Crystal, Symmetry, System, experimental value, Functional, Transverse speed of sound in a polycrystal [km/s], Elastic Debye temperature [K]
ScInN2, P3m1, -2% (0001) biaxial strain, -, PBEsol, 2.942, 404.4
zinc-blende gallium antimonide, -, -1% (001) biaxial strain, "unstrained GaSb (F-43m): transverse speed of sound 2.52 km/s; unstrained GaSb (zincblende, F-43m): Debye temperature 266 K (300 K)", PBEsol, 2.355, 256.2
Cu3Ir, Pm-3m, -, -, PET-MAD-S 1.6 (machine-learned potential), 2.407, 348.7
Sr3SnTe4, Pm-3m, -, -, LDA, 2.033, 208.2
w-aluminum nitride, -, +1% (0001) biaxial strain, "unstrained AlN (P63mc): transverse speed of sound 6.4 km/s (from the single-crystal elastic constants); unstrained AlN (wurtzite, P63mc): Debye temperature 680 °C", PBEsol, 6.064, 911.0
GaAlP2, P-4m2, -, -, PBEsol, 3.893, 472.2
lithium calcium germanate, I-42m, +1.5% (001) biaxial strain, -, PBEsol, 3.679, 549.9